DFT results

compound  space group  case  method  volume [Å³/atom]  expt.
Nb4Fe4Si7  No. 139  -  r²SCAN  13  -
MnNiRhSn  No. 216  -  r²SCAN  15  -
4H-ZnS  -  -  r²SCAN  20  volume = 19.81 Å³/atom (4-layer polytype, diffraction)
CaMn2SnO6  P42/n  -  r2SCAN+U  11  -
ζ-Mn2N  Pbcn  -  r²SCAN  11  -
CsLiCd3S4  No. 8  no spin  r2SCANh  26  -
Ti3VO8  No. 21  -  r2SCAN+U  11  -
Co4Zn3  No. 139  -  r²SCAN  12  -
Ti2Cu3  No. 129  -  PBEsol  13  volume = 13.67 Å³/atom (diffraction)
Rb3AuSn4  Pmmn  -  r²SCAN  40  -
holmium orthoferrite (HoFeO3)  -  -  r2SCAN+U  11  volume = 11.22 Å³/atom (diffraction)
Y3ZnN  No. 62  -  r²SCAN  21  -